DFT results

[rMS-RPBEl] D022 TiAl3 in I4/mmm: mean atomic volume = 16.0 A^3/atom
[PBEsol] Sn4Ag4Ca3Ba in C2: compression modulus = 53 GPa
[HISS] Pt3Ba2 in P-3m1: compression modulus = 34 GPa
[BLYP] W4V in R-3m: theoretical energy band gap = 0.00 eV
[HISS] CuNi2Ru in P-6m2, ε_[1-100] = -2.25%, uniaxial: theoretical energy band gap = 0.00 eV
[HSE06] Na2CdSe2 in P3m1: theoretical energy band gap = 1.49 eV
[OFR2] In2AlGaSbAs3 in Pmm2 (remark: doubtful): harmonic average of the effective mass of holes over crystal directions = 0.084 m₀
[HSE06] HgAgNaGeSSe3 in P1, +1% (010) biaxial strain (remark: without LO-TO splitting): highest Γ-point phonon frequency = 365 cm^-1
[rev-vdW-DF2] boron nitride in Fmm2, +1% (010) biaxial strain: mean atomic volume = 9.1 A^3/atom; vs observed: unstrained BN (F-43m): volume = 5.91 Å³/atom (diffraction)
[PET-MAD-S 1.6 (machine-learned potential)] AlInZnZr in Pmmm: enthalpy of formation = -0.41 eV per atom
[MACE-MPA-0 (machine-learned potential)] ZrHfBa2P4 in P2/m: shear modulus (VRH average) = 44.61 GPa, aggregate Young's modulus Y (VRH) = 110.7 GPa, VRH Poisson's ratio = 0.241, polycrystalline P-wave velocity = 4.840 km/s, shear sound speed (polycrystalline) = 2.828 km/s, θ_D^el = 319.9 K
[optB88-vdW] lanthanum tungsten nitride in Cmcm: enthalpy of formation = -1.25 eV per atom